First-principles data

B2 GaCo by MACE-MPA-0 (machine-learned potential) → cell volume per atom 12.0 Å3/atom [experiment: volume = 11.92 Å³/atom (diffraction)]
LuZr4 [I4/m] by HSEsol → cell volume per atom 23.6 Å3/atom
Zr3N2 [R-3m], at 1.5 GPa by SCAN+rVV10 → cell volume per atom 14.4 Å3/atom
Ni2Y2CSi2 [C2/m], at 1.5 GPa by PET-OMat-S (machine-learned potential) → cell volume per atom 15.3 Å3/atom
Co4Si [I4/m] by hybrid DFT (HSE06) → cell volume per atom 11.4 Å3/atom
AlSc2YN4 [R-3m], at 3 GPa by r2SCAN+SOC → cell volume per atom 11.2 Å3/atom
Cd4SbAsI2 [I-4] by DFT (r2SCAN) → cell volume per atom 36.0 Å3/atom
Mg2GaBiO6 [R3], -3% biaxial strain in the (10-10) plane by DFT (PBEsol) → cell volume per atom 10.6 Å3/atom
HfSrSe3 [P-1] by DFT (r2SCAN) → cell volume per atom 28.4 Å3/atom
CdZn3Sb4P4 [P1] by DFT (PBEsol) → cell volume per atom 23.0 Å3/atom
WRbF6 [R-3] by DFT-LDA → cell volume per atom 14.0 Å3/atom
SnRhSc2 [P4/mmm] by DFT (PBEsol) → cell volume per atom 19.1 Å3/atom
CuRu2W [Cmcm] by hybrid DFT (HSE06) → cell volume per atom 13.7 Å3/atom
B3 CaO by DFT-LDA → cell volume per atom 16.7 Å3/atom [experiment: CaO (Fm-3m): volume = 13.97 Å³/atom (293 K, diffraction)]
MgCs2H4 [I4/mmm], -1.6% [100] uniaxial strain by hybrid DFT (HSE06) → cell volume per atom 19.6 Å3/atom [experiment: unstrained MgCs2H4 (Pnma): volume = 23.59 Å³/atom (diffraction)]
TiTa2Al2 [P4/mbm] by DFT (PBEsol) → cell volume per atom 16.5 Å3/atom
Y2SiMoO8 [I-4], ε_biax = -1.2% in the (001) plane by DFT (r2SCAN) → cell volume per atom 11.4 Å3/atom
Ge2SSe3 [Cm], -2.4% biaxial strain in the (001) plane by HSE06+D3(BJ) → cell volume per atom 25.7 Å3/atom
ordered Ba0.25Ca0.75Ge2 [R32], -4.5% [0001] uniaxial strain by HISS → cell volume per atom 24.0 Å3/atom
NaLaHfO4 [P4/nmm] by DFT (r2SCAN) → cell volume per atom 14.9 Å3/atom
Co5Nb [Cmmm] by DFT (r2SCAN) → cell volume per atom 11.7 Å3/atom
NbSnPb2O6 [R3m] by r2SCAN+rVV10 → cell volume per atom 13.8 Å3/atom
RhTa [P4/mmm] by PET-MAD-S 1.6 (machine-learned potential) → cell volume per atom 15.6 Å3/atom
CdCs2O2 [I4/mmm] by r2SCAN+rVV10 → cell volume per atom 27.6 Å3/atom
Sb2O3 [Fdd2] by PET-OMAD-S (machine-learned potential) → cell volume per atom 23.1 Å3/atom [experiment: Sb2O3 (Fd-3m): volume = 17.10 Å³/atom (diffraction)]
Li2BaSiS4 [I-42m] by DFT (r2SCAN) → cell volume per atom 22.0 Å3/atom
In5PAs2Sb2 [Imm2] by r2SCANh → cell volume per atom 30.1 Å3/atom
GaCuAuMg [F-43m] by hybrid DFT (HSE06) → cell volume per atom 15.7 Å3/atom
GaCd2AgTe4 [I-42m] by DFT (PBEsol) → cell volume per atom 31.9 Å3/atom
Sn2AsS [R-3m] by DFT-LDA → cell volume per atom 22.7 Å3/atom
Sb3GaS4Te2 [Cm] by SOGGA → cell volume per atom 30.1 Å3/atom
Ga4PSb3 [Cm], -0.8% biaxial strain in the (001) plane by DFT (PBEsol) → cell volume per atom 26.0 Å3/atom